formula; symmetry; system; theory; remark; result; expt.
Ti4CN3; C2/m, no. 12; (001) biaxial strain, ε = +0.75%; MACE-MPA-0 (machine-learned potential); -; "strain energy 2.018 meV/atom; average in-plane stress (tensile positive) 4.407 GPa"; -
NbWMo2Se8; Pmm2, no. 25; (010) biaxial strain, ε = +1.5%; rev-vdW-DF2; -; cell volume per atom 21.8 Å^3/atom; -
CaAl2ZrO6; R32, no. 155; -; rSCAN; -; calculated electronic band gap 4.15 eV; -
Ca3AsSb; Pmm2, no. 25; -; vdW-DF-cx; -; cell volume per atom 35.5 Å^3/atom; -
Sr2ZnBi2; Ibam, no. 72; uniaxial strain ∥ [001]: +2.4%, transverse dimensions constant; r2SCAN meta-GGA; doubtful; electronic DOS in a window of about ±0.2 eV centered on the Fermi energy 0.036 states/eV per atom; -
HfZrBr4Cl4; P2; -; DFT-LDA; -; cell volume per atom 25.7 Å^3/atom; -
YSc2InN4; I4/mmm, no. 139; -; DFT (PBE); -; enthalpy of formation -1.48 eV atom⁻¹; -
In; Cmme; at 1 GPa; MS2; -; electronic DOS in a window of about ±0.4 eV centered on the Fermi energy 0.458 states/eV per atom; -
Ge5SiN8; R-3m, no. 166; +3% biaxial strain in (0001), no Poisson relaxation; DFT (PBE); -; electron band mass 0.18 m₀; -
rutile MnF2; P42/mnm; -; DFT (PBE); doubtful: it relaxed to a cell whose proportions differ from the given one's by over 8%; calculated electronic band gap 2.10 eV; band gap = 9.0 eV (rutile)
Ta2O5; Cmmm; +1% biaxial strain in the (100) plane; HSE06@PBE; -; calculated smallest valence-to-conduction band gap at the same k-point 4.467 eV; unstrained Ta2O5 (Amm2): band gap = 4.0 eV (powder, diffuse reflectance)
SnZn3O4; P3m1, no. 156; -; SevenNet-0 (machine-learned potential); -; "single-crystal elastic constant C11 128.2 GPa; single-crystal elastic constant C12 72.23 GPa; single-crystal elastic constant C13 58.23 GPa; single-crystal elastic constant C33 156.3 GPa; single-crystal elastic constant C44 -27.25 GPa"; -
willemite-II Si3N4; I-43d; -; WC; -; calculated electronic band gap 3.97 eV; Si3N4 (amorphous): band gap = 5.0 eV (stoichiometric)
GeAsSe; -; sheet; DFT (PBE); -; electron affinity 3.89 eV; -
Ga2InP3; P3m1, no. 156; -2.25% biaxial strain in (0001), no Poisson relaxation; GW (G0W0 from PBE); -; calculated smallest valence-to-conduction band gap at the same k-point 1.899 eV; -
GaSe; -; atomically thin sheet, ε_biax = +0.75% in plane; r2SCAN meta-GGA; -; "strain energy 0.899 meV/atom; average in-plane stress (tensile positive) 0.743 N/m"; -
MgCd2Zn2S5; R3m; at 2 GPa; mBJ; -; electron band mass 0.29 m₀; -
Li2MgCo; P-42m, no. 111; -; DFT (PBE); -; cell volume per atom 15.4 Å^3/atom; -
PbLaScO4; I4mm, no. 107; ε_[001] = -1.5%, uniaxial; DFT (PBEsol); -; "unit-cell parameter a 3.940 angstrom; length of lattice vector c 13.09 angstrom; calculated density 7.435 g/cm^3; average nearest-neighbor distance ⟨dNN⟩ 2.135 angstrom; shortest Pb nearest-neighbour distance 2.155 angstrom; longest Pb bond length in the first coordination shell 2.155 angstrom"; -
AlIn2GaN2As2; P2; -1.6% uniaxial strain along [010]; MACE-MPA-0 (machine-learned potential); -; "strain energy 0.850 meV/atom; longitudinal stress in uniaxial tension (+) or compression (−) -0.895 GPa"; -
TiPtSi; F-43m, no. 216; -; r2SCAN meta-GGA; -; "Poisson's ratio (Hill) 0.311; longitudinal wave velocity of the polycrystalline aggregate 5.633 km s⁻¹; S-wave velocity of the polycrystalline material 2.949 km s⁻¹; elastic Debye temperature θD 383.2 K"; -
Cd4HgSe5; I-4m2, no. 119; (100) biaxial strain, ε = +2%; DFT (PBEsol); -; cell volume per atom 29.0 Å^3/atom; -
GaAl2; I4/mmm, no. 139; 4 GPa; revPBE; -; "electronic DOS in a window of about ±0.2 eV centered on the Fermi energy 0.343 states/eV per atom; mean magnitude of the group velocity on the Fermi surface 13.33 10⁵ m/s"; -
Ni4In7Sb; R3m, no. 160; (0001) biaxial strain, ε = +1.2%; DFT-LDA; -; "electronic DOS in a window of about ±0.4 eV centered on the Fermi energy 0.422 states/eV per atom; strain energy 2.347 meV/atom; average in-plane stress (tensile positive) 1.635 GPa"; -
Mg2SiO4; Pbam, no. 55; 7.5 GPa; SCAN; doubtful: it includes the strain energy of another functional's geometry; H − H(Pnma) 95.18 meV/atom; -
TeSe3; P4/mmm, no. 123; ε_[001] = -0.8%, uniaxial; r2SCAN meta-GGA; -; "unit-cell parameter a 5.793 angstrom; length of lattice vector c 2.947 angstrom; calculated density 6.119 g/cm^3; average nearest-neighbor distance ⟨dNN⟩ 2.897 angstrom; shortest Se nearest-neighbour distance 2.897 angstrom; longest Se bond length in the first coordination shell 2.947 angstrom"; -
TaMo3N4; P2/m, no. 10; uniaxial strain ∥ [001]: +2.25%, transverse dimensions constant; revTPSS; -; electronic DOS in a window of about ±0.2 eV centered on the Fermi energy 0.506 states/eV per atom; -
YLuSi2O7; C2, no. 5; -; DFT (PBE); -; cell volume per atom 13.1 Å^3/atom; -
NiAuPd2In2; P3m1, no. 156; -; SevenNet-0 (machine-learned potential); without LO-TO splitting; ω_max(Γ) 154 1/cm; -
InAl2P3; P3m1, no. 156; ε_[1-100] = +1%, uniaxial; GW (G0W0 from PBE); -; calculated smallest valence-to-conduction band gap at the same k-point 2.365 eV; -
h-ScN; P63/mmc; -; DFT-LDA; -; cell volume per atom 12.8 Å^3/atom; ScN (Fm-3m): volume = 11.46 Å³/atom (diffraction)
Cu2BiGaO4; P-3m1, no. 164; -; DFT-LDA; -; hole conductivity effective mass (directional harmonic mean) 1.790 m₀; -